Q: What does GW (G0W0@PBE) give for ordered Sn0.125Ge0.125Si0.75 in No. 111 (P = 0.5 GPa)?
A: The computed energy gap is 0.54 eV.

Task: estimate the PBE+U result for NaCrSe2 in R-3m (+3% biaxial strain in the (0001) plane).
Answer: net spin moment 0.75 μB/atom
As measured, unstrained NaCrSe2 (R-3m) has a saturation moment per atom of 0.75 μB (single crystal, in a saturating field, 2 K, SQUID magnetometry).